Simulation summary

Task: estimate the r2SCAN, against HSE06's band edges result for Ni substituting for Ga (NiGa) in GaAl<sub>3</sub>N<sub>4</sub> in Pm, No. 6.
Answer: defect's donor level, below the conduction-band bottom 4.20 eV, defect's acceptor level, above the valence-band top 2.67 eV, defect's deepest level, from the nearer band edge 2.26 eV, peak of the defect's emission 2.17 eV and defect's classical barrier to capture 2.34 eV

Task: estimate the r2SCAN+rVV10 result for the (010) surface of Sb3O2F5 in P2/c.
Answer: surface energy 0.26 J/m²

Q: What does the study of doping limits (r2SCAN, against HSE06's band edges) give for Sc<sub>3</sub>InS<sub>6</sub> in I4<sub>1</sub>/amd, No. 141?
A: The p-type doping limit above the valence-band top is 1.02 eV and the n-type doping limit below the conduction-band bottom is -0.51 eV.

Q: What does HSE06 hybrid DFT give for Ti<sub>3</sub>GaN in Cmcm, No. 63?
A: The computed band gap is 0.00 eV.

Task: estimate the r2SCAN meta-GGA result for Ti<sub>6</sub>Pb<sub>2</sub>O (0001) in P-3m1, No. 164.
Answer: adsorption energy of whole CH4 in r2SCAN -0.06 eV

Q: What does r2SCAN meta-GGA give for post-perovskite MgSiO<sub>3</sub> (112)?
A: The ionization energy is 6.49 eV.

Q: What does vdW-DF-cx give for AsSe2 in C2?
A: The magnetic moment is 0.00 μB per atom.

Q: What does r2SCAN meta-GGA give for Ti<sub>2</sub>NbC<sub>3</sub> in P-3m1, No. 164?
A: The shear modulus is 207 GPa and the Young's modulus is 499 GPa.

Task: estimate the r2SCAN meta-GGA result for BaGaN (111) in P4/nmm, No. 129.
Answer: work function 2.98 eV

Q: What does r2SCAN meta-GGA give for Cu<sub>2</sub>ZnSnSe<sub>2</sub>S<sub>2</sub> in Pmn2<sub>1</sub>, No. 31?
A: The magnetic moment is 0.00 μB per atom.

Q: What does r2SCAN meta-GGA give for the (130) surface of Zr3RuO in Cmcm?
A: The work function is 3.91 eV.

Task: estimate the r2SCAN meta-GGA result for IrO<sub>3</sub> in R-3c, No. 167 (remark: with most of the surface rearranged).
Answer: elongation of the equilibrium shape 1.12, flatness of the equilibrium shape 1, share of the equilibrium shape on its main form of face 51 %, mean surface energy of the equilibrium shape 1.01 J/m², formation energy of a 5 nm particle -0.522 eV per atom and sphericity of the equilibrium shape 0.93

Q: What does DFT (PBEsol) give for the (110) surface of ScTi9N9 in P-1?
A: The surface energy is 1.62 J/m².

Task: estimate the r2SCAN meta-GGA result for Ba<sub>4</sub>Fe<sub>4</sub>O<sub>11</sub> in Cmmm, No. 65.
Answer: magnetic moment 0.00 μB per atom

Task: estimate the r2SCAN meta-GGA result for Ca<sub>2</sub>CuGa in P2<sub>1</sub>/m, No. 11.
Answer: magnetic moment 0.00 μB per atom

Q: What does r2SCAN meta-GGA give for the (100) surface of ZrAs in Fm-3m?
A: The surface energy is 0.66 J/m².

Task: estimate the HSE06 hybrid DFT result for BaCu<sub>2</sub>SnS<sub>4</sub> in P3<sub>1</sub>21, No. 152.
Answer: complexity factor of the holes in HSE06 1.1, hole mass in HSE06, in the lightest direction 0.78 mₑ, hole mass in HSE06, in the heaviest direction 2.72 mₑ, least vertical distance from the holes' band to the next, near its edge, in HSE06 0.01 eV, assured complexity factor of the holes in HSE06 1.1 and assured density-of-states mass of the holes in HSE06 1.12 mₑ

In the lab, YVO4 (I41/amd) shows a volume of 13.28 Å³/atom (diffraction).
Task: estimate the r2SCAN+rVV10 result for zircon-type YVO<sub>4</sub>.
Answer: volume 13.2 Å³ per atom

Task: estimate the r2SCAN meta-GGA result for ZrPt<sub>3</sub> in P6<sub>3</sub>/mmc, No. 194.
Answer: density 17.24 g/cm³, cohesive energy 6.78 eV/atom and states at Fermi level 0.18 per eV per atom

Q: What does HSE06 hybrid DFT give for Ta<sub>12</sub>MoO<sub>33</sub> in C2, No. 5?
A: The volume is 13.8 Å³ per atom.

Task: estimate the r2SCAN meta-GGA result for interstitial Se in MgZr2N3 in Pnma.
Answer: change of the cell's net moment with one Se atom added 0.00 μB

Task: estimate the DFT (PBEsol) result for ZrTc<sub>2</sub> (0001) in P6<sub>3</sub>/mmc, No. 194.
Answer: surface energy 2.77 J/m²

Q: What does RPBE give for SrNiAl<sub>4</sub> (010) in Cmcm, No. 63?
A: The adsorption energy of N by RPBE is -1.12 eV.

Task: estimate the r2SCAN meta-GGA result for TiWB in Cmcm, No. 63.
Answer: formation energy -0.61 eV per atom

Q: What does r2SCAN meta-GGA give for Heusler Co<sub>2</sub>TiGa (110)?
A: The work function is 4.47 eV.

Task: estimate the r2SCAN meta-GGA result for hexagonal Ti<sub>5</sub>Si<sub>3</sub> (11-22).
Answer: surface energy 2.17 J/m²

Task: estimate the HSE06 hybrid DFT result for Ba2CaO3 in P-3m1.
Answer: computed band gap 3.65 eV

Q: What does r2SCAN+rVV10 give for Sc5Si2Sb2 in Cmce?
A: The magnetic moment is 0.00 μB per atom.

Q: What does r2SCAN+rVV10 give for TeSe<sub>5</sub> (100) in C2, No. 5?
A: The surface energy is 0.19 J/m².

Task: estimate the r2SCANh result for Cu<sub>2</sub>HfGa in Fm-3m, No. 225.
Answer: density 10.77 g/cm³ and energy above competing phases 68 meV/atom

Q: What does r2SCAN meta-GGA give for the (11-21) surface of ZrTi3 in P63/mmc?
A: The work function is 3.63 eV.

Task: estimate the HSE06 hybrid DFT result for ScTe<sub>2</sub> in Pnma, No. 62.
Answer: computed least direct gap 1.13 eV